crystal & symmetry & case & theory & remark & result & observed \\
\hline
tetragonal AuIrSc$_4$ & P4/mmm & - & PBEsol+SOC & doubtful: a missing or small moment may come from starting with too little spin, or none & net spin moment 0.0 Bohr magnetons per atom & - \\
orthorhombic InLa & Cmcm & - & r2SCAN & - & lowest zone-center optical phonon frequency (negative if imaginary) 58.65 1/cm & - \\
monoclinic Zr$_2$NaKO$_6$ & Cm & - & SevenNet-0 (machine-learned potential) & - & maximum zone-centre vibrational frequency of the computational cell 844.9 1/cm & - \\
Rb3K3Te2SSe3 & R3 & - & HSE06 & - & calculated band gap 1.6 eV & - \\
full-Heusler Rh$_2$MnSb & Fm-3m & - & r2SCAN & without LO-TO splitting & highest-frequency Γ mode without LO–TO splitting 206 1/cm & - \\
orthorhombic Al$_4$NP$_2$As & Pmm2 & - & vdW-DF2 & - & formation energy from the elements -0.9 eV/atom & - \\
orthorhombic BiLi$_9$Sb$_2$ & Immm & - & PBEsol & doubtful & electron effective mass m* 0.36 m_0 & - \\
Ni$_{6}$Ga$_{4}$AlIn & I4/mmm & - & optB86b-vdW & - & calculated band gap 0.0 eV & - \\
tetragonal Pt$_2$TiZrSi$_2$ & P-4m2 & -2.4% biaxial strain parallel to (100) & r2SCAN & - & unit-cell edge length c 5.851 Å; density 9.305 g/cm^3; avg. NN distance r$_{NN}$ 2.531 Å; d$_{min}$(Pt–first shell) 2.491 Å; maximum first-shell Pt–neighbour separation r$_{max}$ 2.648 Å; ε$_{zz}$ (z normal to the (100) plane) 2.015 % & - \\
hexagonal SrLiAs & P6$_3$/mmc & - & PBEsol & - & c$_{13}$ 23.03 GPa; c$_{33}$ 64.45 GPa; c$_{44}$ 37.25 GPa; optical transition energy (median) 3.184 eV; isotropic Poisson ratio (VRH) 0.174; longitudinal sound velocity v$_l$ (polycrystalline) 4.723 km s⁻¹ & - \\
BaSrPdZn & R3m & - & PBEsol & - & ρ$_{0λ}$ within the basal plane 26.52 10⁻¹⁶ Ω m²; isotropic Poisson ratio (VRH) 0.323; longitudinal sound velocity v$_l$ (polycrystalline) 2.615 km s⁻¹; transverse sound velocity v$_t$ of the polycrystalline aggregate 1.337 km s⁻¹; Debye characteristic temperature from elastic data 137.7 K & - \\
tetragonal Ca$_3$SrS$_4$ & P4/mmm & -0.75% [110] uniaxial strain & r2SCAN & - & lowest zone-center optical phonon frequency (negative if imaginary) 75.31 1/cm; ε$_∞$ (isotropic average) 4.513; directionally averaged long-wavelength refractive index 2.124 & - \\
SrGeBr & R-3m & - & r2SCAN & without LO-TO splitting & highest-frequency Γ mode without LO–TO splitting 207 1/cm & - \\
tetragonal BaSe$_3$ & P-42$_1$m & pressurized to 1 GPa & PET-MAD-S 1.6 (machine-learned potential) & - & volume 28 A^3/atom & BaSe3 (P-421m) at ambient pressure: volume = 28.15 Å³/atom (diffraction) \\
tetragonal ZnRb$_2$GeSe$_4$ & I-42m & - & HSE06 & - & calculated minimum direct band gap 3.068 eV & - \\
orthorhombic GaRuMg & Pmmm & - & SevenNet-l3i5 (machine-learned potential) & without LO-TO splitting & highest-frequency Γ mode without LO–TO splitting 236 1/cm & - \\
monoclinic Y$_2$InSc$_2$N$_5$ & C2/m & - & HISS & - & calculated band gap 2.3 eV & - \\
Ag2CdSiS2Se2 & Fmm2 & - & DD-RSH-CAM+SOC & - & calculated minimum direct band gap 2.091 eV & - \\
trigonal Ga$_2$InTeSe$_2$ & P3m1 & +2.4% biaxial strain parallel to (0001) & rVV10 & - & lowest zone-center optical phonon frequency (negative if imaginary) 16.42 1/cm & - \\
trigonal AlCdRbBr$_6$ & P312 & - & r2SCAN & - & density 3.721 g/cm^3; avg. NN distance r$_{NN}$ 2.653 Å; a-axis lattice constant 6.882 Å; unit-cell edge length c 7.662 Å; mean bond length between the Al site and its 6 nearest neighbours 2.523 Å & - \\
orthorhombic Al$_2$In$_2$P$_3$As & Fmm2 & - & PBEsol & - & ε$_∞$ (isotropic average) 10.02; directionally averaged long-wavelength refractive index 3.165 & - \\
tetragonal Cd$_5$S$_3$Se$_2$ & I-4m2 & - & HSE06 & - & calculated band gap 1.7 eV & - \\
Be5Pt & F-43m & -1.2% biaxial strain in the (001) plane & r2SCAN & doubtful: the gap is so narrow that the bands may be crossed or inverted & calculated minimum direct band gap 0.775 eV & - \\
orthorhombic AlCu$_2$Ru & Pmmm & - & HSE06 & - & electronic DOS in a window of about ±0.2 eV centered on the Fermi energy 0.242 states/eV per atom; Fermi velocity averaged over the Fermi surface 6.765 10⁵ m/s & - \\
tetragonal AlFeMnMo & P4mm & +2.4% biaxial strain parallel to (100) & LDA & - & electronic DOS in a window of about ±0.2 eV centered on the Fermi energy 0.460 states/eV per atom; Fermi velocity averaged over the Fermi surface 2.651 10⁵ m/s; E$_{strain}$ 17.88 meV/atom; mean biaxial stress (tension positive) 9.923 GPa & - \\
monoclinic SnHf$_3$Se$_8$ & P2 & - & MACE-MPA-0 (machine-learned potential) & - & formation energy from the elements -0.9 eV/atom & - \\
ScPd2Cu & P4/mmm & - & HSE06 & - & volume 15 A^3/atom & - \\
tetragonal TiScMg & I4mm & - & PBEsol & - & Debye characteristic temperature from elastic data 421.8 K & - \\
Rb2SCl4IBr & I4mm & - & TM & - & volume 29 A^3/atom & - \\
monoclinic Al$_2$Ga$_2$P$_3$Sb & C2 & - & r2SCAN & without LO-TO splitting & highest-frequency Γ mode without LO–TO splitting 434 1/cm & - \\
rhombohedral ZnCd$_3$SeTe$_3$ & R3m & - & SevenNet-0 (machine-learned potential) & - & VRH shear modulus G 9.87 GPa; Hill-averaged Young's modulus 27.08 GPa; c$_{11}$ 46.51 GPa; c$_{12}$ 26.70 GPa; c$_{13}$ 27.99 GPa; c$_{33}$ 62.52 GPa & - \\
tetragonal Al$_3$GaSb$_4$ & P-4m2 & - & PBEsol & - & hole eff. mass (directional harmonic avg.) 0.136 m_0; VRH shear modulus G 29.42 GPa; Hill-averaged Young's modulus 74.58 GPa; c$_{11}$ 98.27 GPa; c$_{12}$ 22.52 GPa & - \\